DFT results

When unstrained TiO2 (anatase, I41/amd) is measured, the smallest direct gap is 3.98 eV (experiment quoted from earlier work).
Q: What does PBE0 give for TiO2 (anatase) ((001) biaxial strain, ε = -1.2%)?
A: The calculated minimum vertical band gap is 4.750 eV.

Q: What does revPBE+D3 give for RbKBrI [P4/mmm] (+1.2% biaxial strain in the (001) plane)?
A: The calculated minimum vertical band gap is 4.104 eV.

Task: estimate the DFT (r2SCAN) result for KLaTi2O6 [P4/mmm].
Answer: calculated minimum vertical band gap 2.511 eV

Task: estimate the r2SCAN+rVV10 result for hexagonal B2NAs [No. 187].
Answer: calculated minimum vertical band gap 0.593 eV

Task: estimate the hybrid DFT (HSE06) result for HfSnO4 [Cmmm] (on the lattice of GeSnO4).
Answer: calculated minimum vertical band gap 5.065 eV

Task: estimate the DFT (PBE) result for tetragonal ordered Mg0.5Cd0.25Zn0.25O [No. 99].
Answer: calculated minimum vertical band gap 2.231 eV

In the lab, SiC (cubic, F-43m) shows a smallest direct gap of 6.0 eV (300 K).
Task: estimate the hybrid DFT (HSE06) result for 6H-SiC [No. 186].
Answer: calculated minimum vertical band gap 4.179 eV

Task: estimate the HSE06@PBE result for a 2D form of GeSb2Te4 (biaxial in-plane strain ε = -0.75%).
Answer: calculated minimum vertical band gap 0.868 eV

Task: estimate the DFT (PBE) result for trigonal ScInBN3 [No. 164].
Answer: calculated minimum vertical band gap 0.917 eV

Task: estimate the GW (G₀W₀@PBEsol) result for Cu2InGaO4 [P-3m1] (+2.4% biaxial strain in the (0001) plane).
Answer: calculated minimum vertical band gap 1.844 eV

Task: estimate the HSE06@PBE result for Al4As3Sb [Cm] (+4.5% biaxial strain in the (010) plane).
Answer: calculated minimum vertical band gap 0.975 eV

Q: What does HSE06@PBE give for orthorhombic ordered Sn0.5Ge0.5O2 [No. 65] ([100] axis strained uniaxially by +1.5%)?
A: The calculated minimum vertical band gap is 2.246 eV.

Task: estimate the HSE06@PBE result for monoclinic SrAl6HfO12 [No. 5] ((001) biaxial strain, ε = -1.5%).
Answer: calculated minimum vertical band gap 5.307 eV

Task: estimate the HSE06@PBE result for tetragonal ordered In0.75Ga0.25S [No. 97] (under 0.5 GPa).
Answer: calculated minimum vertical band gap 0.677 eV

Measurements on CaS (Fm-3m) find a smallest direct gap of 5.34 eV (NaCl type, single crystal, 2 K, direct gap at X point).
Task: estimate the r2SCANh+D4+SOC result for rocksalt CaS.
Answer: calculated minimum vertical band gap 4.292 eV

Task: estimate the GLLB-SC result for monoclinic Ga4B3P7 [No. 8] ([001] axis strained uniaxially by +3%).
Answer: calculated minimum vertical band gap 1.208 eV

Q: What does DFT (PBEsol) give for rhombohedral Li2BiNbO6 [No. 148] (lattice fixed to that of Li2TaNbO6)?
A: The calculated minimum vertical band gap is 2.007 eV.

Task: estimate the DFT-LDA result for tetragonal ordered PbZr0.5Ti0.5O3 [No. 123].
Answer: calculated minimum vertical band gap 1.543 eV

As measured, C (diamond, Fd-3m) has a smallest direct gap of 7.3 eV.
Q: What does GW (G₀W₀@PBE) give for lonsdaleite (C) [No. 194]?
A: The calculated minimum vertical band gap is 6.640 eV.

Q: What does HSE06@PBE give for trigonal Ge2As2Te5 [No. 164] ((0001) biaxial strain, ε = +1.6%) (remark: doubtful: the step to a band edge, which was taken from another method's bands, may not hold here)?
A: The calculated minimum vertical band gap is 0.565 eV.

Measurements on unstrained CdIn2Se4 (α, P-42m) find a smallest direct gap of 1.73 eV (absorption edge).
Q: What does HSE06@PBE give for CdIn2Se4 [P-42m] (+2.25% shear strain between [110] and [001])?
A: The calculated minimum vertical band gap is 1.653 eV.

As measured, unstrained W0.5Mo0.5Se2 (alloy, P63/mmc) has a smallest direct gap of 1.56 eV (optical absorption at room temperature).
Q: What does DFT-LDA give for hexagonal ordered W0.5Mo0.5Se2 [No. 187] ((0001) biaxial strain, ε = +2%)?
A: The calculated minimum vertical band gap is 1.086 eV.

Task: estimate the DFT (PBE) result for tetragonal Cd2ZnTe3 [No. 119] ((001) biaxial strain, ε = -2%).
Answer: calculated minimum vertical band gap 0.696 eV

Q: What does SCAN give for ZrSiO4 [I41/amd] (+1.5% biaxial strain in the (100) plane, other dimensions held)?
A: The calculated minimum vertical band gap is 5.277 eV.